NaCl-type LiI | HSEsol | formation energy -1.35 eV per atom; vs observed: formation enthalpy = -271.1 kJ/mol, or -1.405 eV/atom (NaCl type, 298 K)
CrPdO2 delafossite | HSEsol | elastic constant C33 621 GPa | elastic constant C44 54.5 GPa | elastic constant C66 85.7 GPa
antifluorite K2O (#225) | optB86b-vdW | lattice constant a 6.362 Å; vs observed: a = 6.45 Å (anti-fluorite, 298 K)
phenacite-type MoLi2O4 | rev-vdW-DF2 | volume 13.6 Å³ per atom; vs observed: volume = 13.49 Å³/atom (150 K, diffraction)
In2BaO4 (#14) | HSE06 hybrid DFT | calculated least direct gap 2.80 eV; vs observed: band gap = 2.8 eV (monoclinic, powder, diffuse reflectance)
ZnEr2BaO5 (#62) | HSE06+D3 (remark: 4f levels left out) | calculated least direct gap 4.75 eV
PrB6 (#221) | PBE0 (remark: 4f levels left out) | calculated band gap 0.00 eV
chalcopyrite ZnGeP2 (I-42d), on the r2SCAN structure | G0W0@r2SCAN | calculated band gap 1.99 eV; vs observed: band gap = 2.2 eV (chalcopyrite, 298 K)